Calculated properties

r2SCAN gives YAl3N4 (Cm) a V/N of 12.2 Å³ per atom.
r2SCAN gives Ba2AlSn2F11 (P32) a V/N of 16.1 Å³ per atom.
B3LYP predicts that scheelite-type barium tungstate has a V/N of 17.5 Å³ per atom.
rev-vdW-DF2 gives Zr3Te4S2 (C2/m) a V/N of 28.2 Å³ per atom.
r²SCAN+U+rVV10 gives Mg2VCl6 (C2/m) a V/N of 22.0 Å³ per atom.
r²SCAN+rVV10 gives Sr2Sc2(B2O5)(BO3)2 (P-1) a V/N of 11.5 Å³ per atom. When it is measured, the volume is 11.60 Å³/atom (diffraction).
r2SCAN predicts that In3AsP2 (Imm2) has a V/N of 26.6 Å³ per atom.
r²SCAN+rVV10 gives InSnSe (R-3m) a V/N of 31.6 Å³ per atom.
r²SCAN+rVV10 gives La2Ce2O7 (lanthanum cerate) (Fd-3m) a V/N of 15.8 Å³ per atom.
r2SCAN predicts that AgCu2SbS4 (Pmn21) has a V/N of 20.9 Å³ per atom.
r2SCAN predicts that CuRh2Te4 (C2/m) has a V/N of 22.5 Å³ per atom.
r²SCAN+rVV10 gives BiInS3 (Pnma) a V/N of 23.9 Å³ per atom.
r2SCAN gives Mn2Co21B6 (Fm-3m) a V/N of 9.7 Å³ per atom.
r²SCANh predicts that RbAuS3 (C2/c) has a V/N of 28.6 Å³ per atom.
r2SCAN predicts that Pt5GaP (P4/mmm) has a V/N of 15.1 Å³ per atom.
r²SCAN+D4 gives W2O3I2F2 (C2/m) a V/N of 19.4 Å³ per atom.
r²SCAN+rVV10 gives AgHg2AlSe4 (I-42m) a V/N of 26.6 Å³ per atom.
r²SCAN+rVV10 gives Th4GeAs3 (Pm-3m) a V/N of 27.2 Å³ per atom.
HSEsol gives SrSn3O4 (P-62c) a V/N of 17.4 Å³ per atom.
r²SCAN+rVV10 predicts that Tl2BeGeTe4 (I-42m) has a V/N of 29.5 Å³ per atom.
rev-vdW-DF2 predicts that CsSnS3 (P-1) has a V/N of 30.3 Å³ per atom.
r²SCANh gives ZnAlAsSe (R3m) a V/N of 22.7 Å³ per atom.
r²SCAN+rVV10 predicts that zircon-type scandium orthophosphate has a V/N of 10.4 Å³ per atom. Experimentally, ScPO4 (I41/amd) has a volume of 10.50 Å³/atom (diffraction).
r²SCAN+U gives Li2ZnSiO4 (Pmn21) a V/N of 10.1 Å³ per atom.
r²SCAN+rVV10 gives AsTeSe3 (P21/m) a V/N of 27.1 Å³ per atom.
PBEsol gives Zr8Sn4CN3 (P-3m1) a V/N of 17.1 Å³ per atom.
r2SCAN predicts that TiCuIn (Cmcm) has a V/N of 16.4 Å³ per atom.
r²SCAN+rVV10 gives Ag2Cl3 (R-3c) a V/N of 22.4 Å³ per atom.
r2SCAN predicts that Ba2Ti2O5 (P4/mmm) has a V/N of 14.4 Å³ per atom.
HSE06 predicts that Cd2GeO4 (R-3) has a V/N of 16.4 Å³ per atom. Measurements on Cd2GeO4 (Pnma) find a volume of 13.54 Å³/atom (diffraction).
HSEsol gives ZnTaO3 (P-1) a V/N of 13.5 Å³ per atom.
OFR2 predicts that Fe3Ir (P4/mmm) has a V/N of 12.4 Å³ per atom.